At the PET-MAD-S 1.6 (machine-learned potential) level, orthorhombic Pt<sub>2</sub>Ni<sub>2</sub>CuRu<sub>3</sub> (No. 69) (ε<sub>biax</sub> = -1% in the (001) plane) shows an average volume per atom of 12.9 A^3/atom.
At the DFT (PBEsol) level, Hg2Zn2SSe3 (R3m) shows an average volume per atom of 24.6 A^3/atom.
At the PET-OMAD-S+D3(BJ) (machine-learned potential) level, chalcopyrite MgSiAs<sub>2</sub> (No. 122) (ε<sub>biax</sub> = -0.8% in the (100) plane) shows an average volume per atom of 22.4 A^3/atom.
According to DFT-LDA, rhombohedral AlTe (No. 160) (under an applied pressure of 1.5 GPa) has an average volume per atom of 28.4 A^3/atom.
At the GFN1-xTB (tight binding) level, Ge7Si (Cm) shows an average volume per atom of 24.0 A^3/atom.
According to GFN1-xTB (tight binding), monoclinic GaAl<sub>3</sub>As<sub>3</sub>Sb (No. 8) has an average volume per atom of 23.2 A^3/atom.
According to PET-MAD-S 1.6 (machine-learned potential), BaSrCdBr6 (Imm2) has an average volume per atom of 33.3 A^3/atom.
According to SG4, Ag2Al (C2/m) has an average volume per atom of 16.2 A^3/atom.
According to HISS, ZrMoAl6 (P4/mmm) has an average volume per atom of 15.8 A^3/atom.
According to r2SCAN+rVV10, monoclinic Ba<sub>2</sub>V<sub>3</sub>O<sub>9</sub> (No. 4) (ε<sub>biax</sub> = -1% in the (001) plane) has an average volume per atom of 14.3 A^3/atom. Experimentally, unstrained Ba2V3O9 (P21) has a volume of 14.70 Å³/atom (diffraction).
At the BLYP level, HfS (I41md) shows an average volume per atom of 18.1 A^3/atom.
At the r2SCAN meta-GGA level, NaLiTa2S4 (P-3m1) shows an average volume per atom of 16.6 A^3/atom.
At the PET-MAD-S 1.6 (machine-learned potential) level, tetragonal Sr<sub>2</sub>Pd (No. 140) shows an average volume per atom of 33.5 A^3/atom.
According to DFT (PBEsol), tetragonal ordered Sr<sub>0.5</sub>Ca<sub>0.5</sub>O (No. 123) (under an applied pressure of 8 GPa) has an average volume per atom of 14.4 A^3/atom.
At the r2SCAN+SOC level, hexagonal Pt<sub>2</sub>B (No. 194) (ε<sub>biax</sub> = +0.75% in the (0001) plane) shows an average volume per atom of 12.9 A^3/atom.
According to r2SCAN+D3(BJ), hexagonal ordered MoSe<sub>1.5</sub>Te<sub>0.5</sub> (No. 187) has an average volume per atom of 21.6 A^3/atom.
At the DFT (PBEsol) level, cubic ZrCdZn<sub>2</sub> (No. 216) shows an average volume per atom of 17.4 A^3/atom.
According to r2SCAN+rVV10, trigonal BaHfV<sub>2</sub>O<sub>8</sub> (No. 164) has an average volume per atom of 16.4 A^3/atom.
At the MACE-MPA-0 (machine-learned potential) level, BaCaTiSnO6 (F-43m) shows an average volume per atom of 13.2 A^3/atom.
According to rVV10, VF2Cl2 (P2/c) (at 3 GPa) has an average volume per atom of 16.7 A^3/atom.
According to WC, tetragonal Zr<sub>2</sub>RuIn (No. 123) (under an applied pressure of 8 GPa) has an average volume per atom of 18.4 A^3/atom.
According to DFT (PBEsol), cubic MgRh<sub>2</sub>In (No. 225) has an average volume per atom of 15.4 A^3/atom.
According to BEEF-vdW, tetragonal TiV<sub>2</sub>Sb (No. 131) has an average volume per atom of 15.9 A^3/atom.
At the r2SCAN meta-GGA level, CsRbInGaO4 (I-4) (at 6 GPa) shows an average volume per atom of 17.0 A^3/atom.